r2SCAN+rVV10 gives monoclinic NbIn20Au3Se32 (Cm, No. 8) (remark: the magnetic order is undecided) a maximum atomic magnetic moment μ_max of 1.35 μB, a spontaneous magnetization of 0.00 T, a magnitude of the spin polarisation P at the Fermi energy of 0.00 % and an energy of the lowest non-ferromagnetic order relative to the ferromagnetic state of -3 meV per magnetic atom.
the study of adsorption in HSE06 (starting from r2SCAN's structures) predicts that a one-dimensional long-period superstructure Cu3Pd(117) slab (P4/mmm, No. 123) has a hydrogen adsorption energy calculated with the HSE06 hybrid functional of -0.44 eV, an energy of adsorption of CO from the Heyd–Scuseria–Ernzerhof (HSE06) functional of -1.219 eV and a HSE06 adsorption energy difference E_ads(H) − E_ads(CO) of 0.78 eV.
r2SCAN meta-GGA predicts that the (110) surface of D03 Fe3Ga (Fm-3m) has an Ead of O using r²SCAN of -1.072 eV.
r2SCAN meta-GGA predicts that B4 MgSe (remark: no self-trapped carrier was found) has an EST (electron) of 0.00 eV and a small electron polaron binding energy on a metal or metalloid site of 0.00 eV.
r2SCAN meta-GGA gives a tetragonal Pd8Cr(301) slab (I4/mmm, No. 139) (remark: on (301), S next to Cr, H to Pd) a kinetic barrier to dissociation of surface-bound H2S with the r2SCAN meta-GGA of 0.04 eV and a r²SCAN transition state energy for dissociative chemisorption of H2S of -0.823 eV.
the study of doping limits (r2SCAN+rVV10, against HSE06's band edges) gives monoclinic GaIn2Cu3Se6 (C2, No. 5) an n-type doping limit (E_CBM − EF) of 0.10 eV and a Fermi-level limit for hole doping, measured upward from the top of the valence band of -0.22 eV.
r2SCAN meta-GGA gives a monoclinic Te2O5(001) slab (P2_1, No. 4) an E_ads (H2O, metal/metalloid ion site) of -0.80 eV, an E_ads (NH3, metal/metalloid ion site) of -0.81 eV and a relative energy of adsorption ΔEad(H2O) − ΔEad(NH3) at a surface metal or metalloid ion of 0.00 eV.
r2SCAN meta-GGA predicts that rhombohedral MgHfS3O12 (R3c, No. 161) has an average volume per atom of 14.5 Å³ per atom.
r2SCAN+rVV10 gives orthorhombic CuPbAsS3 (Pmn2_1, No. 31) an average volume per atom of 22.5 Å³ per atom. Measurements on it find a volume of 22.49 Å³/atom (diffraction).
HSE06+D3 gives rhombohedral Ge3As2Te6 (R-3m, No. 166) an enthalpy of formation of -0.03 eV per atom.
r2SCAN+rVV10 gives VTe4 (P4/mcc) an average volume per atom of 29.4 Å³ per atom.
r2SCAN meta-GGA gives a tetragonal Ga2Fe6N(001) slab (P4/mmm, No. 123) a non-dissociative H2 adsorption energy with the r2SCAN functional of -0.33 eV.
HSE06 hybrid DFT predicts that TlAg7(P2O7)4 (P1) has a theoretical Eg of 0.17 eV.
r2SCAN meta-GGA predicts that FeB-type CuEu has a magnetic moment of 3.68 Bohr magnetons per atom.
r2SCAN+rVV10 gives monoclinic Sr4LaO10B3 (Cm, No. 8) an average volume per atom of 14.4 Å³ per atom.
r2SCAN+rVV10 gives Cu2PdGa (P4/mmm) a compression modulus of 168 GPa.
r2SCAN meta-GGA predicts that CaMgB2O5 (P21/c) has an enthalpy of formation of -2.97 eV per atom.
r2SCAN meta-GGA gives tetragonal RuCr8 (I4/mmm, No. 139) an average volume per atom of 13.0 Å³ per atom.
HSE06 hybrid DFT gives triclinic Fe2P2O7 (P-1, No. 2) a theoretical Eg (direct) of 4.24 eV, a crystallographic density Dx of 3.76 g cm⁻³ and an energy above the lowest-energy combination of other phases of -11 meV atom⁻¹.
r2SCAN meta-GGA predicts that Fe3Ga2Si4 (Cmcm) has a crystallographic density Dx of 6.31 g cm⁻³, an energy above the lowest-energy combination of other phases of 90 meV atom⁻¹, an energy of cohesion of 4.40 eV per atom and a total density of states (TDOS) at EF of 0.20 per eV per atom.
QSGW with the vertex gives 6H-SiC (P6_3mc, No. 186) a bandgap Eg (QSGW + vertex) of 3.46 eV and a vertex-corrected QSGW direct band gap of 4.65 eV. Measurements on SiC (P63mc) find a band gap of 3.02 eV (6-layer polytype, an indirect gap, less the exciton's binding energy, at 4.2 K, by photoluminescence). Measurements on SiC (3C, F-43m) find a smallest direct gap of 6.0 eV (298 K).
r2SCAN meta-GGA gives orthorhombic Sn4Ag4Pr3 (Immm, No. 71) an average volume per atom of 24.7 Å³ per atom.
r2SCAN meta-GGA gives tetragonal ZrCaSb (P4/nmm, No. 129) a crystallographic density Dx of 5.23 g cm⁻³, an energy above the lowest-energy combination of other phases of 18 meV atom⁻¹, an energy of cohesion of 4.36 eV per atom and a total density of states (TDOS) at EF of 0.27 per eV per atom.
r2SCAN+rVV10 gives orthorhombic Ga2PdKGe (C222_1, No. 20) a mean surface energy of the equilibrium morphology of 0.76 J/m2, a Wulff area fraction of the main facet family of 20 %, a flatness of the crystal's equilibrium form of 1.025, an elongation ratio of the Wulff shape of 1.02, a sphericity (Wulff construction) of 0.96 and a formation energy at a particle size of 5 nm of -0.147 eV per atom.
r2SCAN+rVV10 gives cubic GaTb32Po31 (Pm-3m, No. 221) a crystallographic density Dx of 9.65 g cm⁻³, an energy above the lowest-energy combination of other phases of 56 meV atom⁻¹ and a total density of states (TDOS) at EF of 0.57 per eV per atom.
r2SCAN meta-GGA predicts that orthorhombic Ir2Y2Ge (Immm, No. 71) has a compression modulus of 138 GPa.
r2SCAN meta-GGA gives orthorhombic Ti3ScN4 (Cmmm, No. 65) an elongation ratio of the Wulff shape of 1, a flatness of the crystal's equilibrium form of 1, a mean surface energy of the equilibrium morphology of 1.455 J/m2, a formation energy at a particle size of 5 nm of -1.859 eV per atom and a sphericity (Wulff construction) of 0.81.
r2SCAN+rVV10 predicts that Sr3MoO6 (R-3) has a crystallographic density Dx of 4.79 g cm⁻³, an energy above the lowest-energy combination of other phases of 44 meV atom⁻¹ and an energy of cohesion of 5.77 eV per atom.
r2SCAN+rVV10 predicts that monoclinic Nb4PtCo2Se12 (C2/m, No. 12) has a modulus of elasticity in shear of 19 GPa and a modulus of elasticity of 49 GPa.
r2SCAN meta-GGA predicts that an isolated S solute atom in monoclinic V2Zr2C3 (C2/m, No. 12) has a C-site substitutional solution enthalpy of S of -1.32 eV, an E_sol(S_C) at the solubility limit of 2.21 eV and a relaxation volume of S on the C site of 9.8 Å3.
r2SCAN+rVV10 gives tetragonal Zr8N5 (P-4m2, No. 115) a compression modulus of 196 GPa.
r2SCAN meta-GGA predicts that a tetragonal NbTi4N5(310) slab (I4/m, No. 87) (remark: on (310), N next to Ti, H to N) has a NH3 dissociated-state energy with the fragments next to each other (r2SCAN meta-GGA) of 0.04 eV.